DFT results

Formula; Space group; Case; Theory; Result; measured
BaLa4; I4/mmm; neutral Ba_La defect (next to 12 La), 25-atom cell, La-rich; r2SCAN; formation energy 0.27 eV; -
post-perovskite NaCoF3; -; -; AK13; maximum atom-resolved spin moment 2.788 μB; NaCoF3 (Pnma): ordered moment = 2.89 μB (for Co, at 4 K, by neutron diffraction, on a powder)